Sr2SnO4 (strontium tin oxide) (space group Cmce), point defect Co(i)
functional: the study of a defect (r2SCAN, against HSE06's band edges)
defect formation energy (DFE) with EF at the center of the band gap, under defect-favoring growth conditions: 1.89 eV
midgap interstitial formation energy E_form relative to the elemental phase: 1.89 eV

Hf3Sn intermetallic (space group I4/mmm), (100) facet
functional: r2SCAN+rVV10
work function Φ: 4.1 eV

Mg2Ag5Ga3 intermetallic (space group C2/c)
functional: DFT (r2SCAN)
bulk elastic modulus: 79 GPa

GaTi4N3 (gallium titanium nitride) (space group P63/mmc), face: (0 0 1), rich: N
functional: DFT (r2SCAN)
surface energy of the most stable (001) termination in the N-rich limit: 1.55 J/m^2
work function of the most stable (001) termination in the N-rich limit: 4.20 eV

Zr4AlC2 (zirconium aluminum carbide) (space group Cmcm)
functional: DFT (PBEsol)
theoretical density: 6.05 g cm⁻³
E_hull (compound itself excluded from the hull): 60 meV per atom
density of states at the Fermi level: 0.52 per eV per atom

CaZnSi2As4 (space group I-4)
functional: DFT (r2SCAN)
volume: 24 Å3/atom

Cs5P2I2 (001) (space group Cmce)
functional: r2SCAN+rVV10
surface energy γ: 0.2 J/m^2

Ti4Cu2O (titanium copper oxide) (space group Fd-3m)
functional: DFT (r2SCAN)
volume: 13 Å3/atom
measured: volume = 13.35 Å³/atom (diffraction)

NdZnI (neodymium zinc iodide) (space group P-3m1)
functional: rev-vdW-DF2
remark: 4f moments left out; the magnetic order is undecided
highest magnetic moment on any atom: 0.10 μ_B
μ0M: 0.04 T
Fermi-level spin polarization magnitude: 34 %

CsCuO (space group I4/mmm)
functional: r2SCAN+rVV10
bulk elastic modulus: 30 GPa

Lu2V2O7 (space group C2/m)
functional: DFT (r2SCAN)
E_form: -3.2 eV/atom

CuIn3Al8Sb12 (copper indium aluminum antimonide) (space group P1)
functional: r2SCAN+rVV10
volume: 30 Å3/atom

PrMoN2 (praseodymium molybdenum nitride) (space group Pnma)
functional: a learned potential, on slabs that it relaxed and DFT didn't
average surface energy of the equilibrium crystal shape from slabs relaxed with a machine-learned potential rather than DFT: 1.86 J/m^2
area fraction of the dominant facet family in the Wulff shape (MLIP-relaxed slabs, no DFT relaxation): 23 %
equilibrium morphology flatness from MLFF-optimised slabs without DFT re-optimisation: 1.03
elongation of the Wulff construction from slabs optimized with a machine learning interatomic potential but not with DFT: 1.127
sphericity Ψ of the Wulff construction from slabs optimized with a machine-learned interatomic potential and not with DFT: 0.95

Ti4Ga3C6 (space group P63/mmc)
functional: DFT (r2SCAN)
modulus of rigidity: 148 GPa
E-modulus: 357 GPa

Ba3(AsO4)2 (space group R-3m)
functional: r2SCAN+rVV10
E_form: -2.6 eV/atom
measured: formation enthalpy = -3421.7 kJ/mol (298.15 K)

HfMoN2 (hafnium molybdenum nitride) (space group P63/mmc)
functional: DFT (r2SCAN)
magnetization M: 0.0 μB/atom

Sm2(CN2)3 (space group C2/m)
functional: DFT (r2SCAN)
volume: 14 Å3/atom

La3ScO6 (lanthanum scandium oxide) (space group Ia-3), NSP calculation
functional: DFT (r2SCAN)
theoretical density: 5.57 g cm⁻³
cohesive energy per atom: 6.93 eV/atom

Heusler Co2ZrSn (space group Fm-3m), (110) surface
functional: RPBE
Ead of O using RPBE: -1.51 eV
Ead of C using RPBE: 1.09 eV
ΔE_C* − ΔE_O* (RPBE): 2.601 eV

RuGe4 (space group I4/mcm), neutral Ru vacancy
functional: DFT (r2SCAN)
change in net spin moment caused by a single vacancy: 0.00 μ_B

UFeRh2 (space group Fm-3m)
functional: DFT (r2SCAN)
highest magnetic moment on any atom: 3.29 μ_B
μ0M: 0.26 T
Fermi-level spin polarization magnitude: 69 %
FM stabilisation energy against the most favourable competing order: -219 meV per magnetic atom

Ag2Al2Se3S (space group C2)
functional: DFT (r2SCAN)
formation energy of the most stable exchange antisite pair: 1.70 eV

Sc2CO (space group R-3m)
functional: DFT (r2SCAN)
theoretical density: 4.09 g cm⁻³
E_hull (compound itself excluded from the hull): 20 meV per atom
cohesive energy per atom: 6.75 eV/atom
density of states at the Fermi level: 0.02 per eV per atom

Nb2WSe2S4 (001) (space group Cm)
functional: r2SCAN+D4
surface energy γ: 0.2 J/m^2

SrPd2Al intermetallic (space group Pmmn)
functional: DFT (r2SCAN)
theoretical band gap Eg: 0.0 eV

Sc3MgIr4 intermetallic (space group R-3m)
functional: DFT (r2SCAN)
volume: 16 Å3/atom

Co4GaGe3 (cobalt gallium germanide) (space group R3)
functional: DFT (r2SCAN)
formation energy of the most stable exchange antisite pair: 0.03 eV

CaB2C6 (space group Amm2)
functional: r2SCAN, averaged at 300 K, over all directions
⟨mh*⟩: 0.18 m_e

La7RhTi8Sb8O48 (space group P312), (10-11) surface
functional: DFT (r2SCAN)
remark: may be polar
surface energy γ: 0.9 J/m^2

Th3Pd5-type Er3Si5 (21-30)
functional: DFT (r2SCAN)
surface energy γ: 1.1 J/m^2

AgAlTe2 (space group I-42d)
functional: r2SCAN+rVV10
volume: 30 Å3/atom
measured: volume = 29.31 Å³/atom (diffraction)

Pb2SbI (space group R-3m)
functional: r2SCAN+rVV10
E_form: -0.3 eV/atom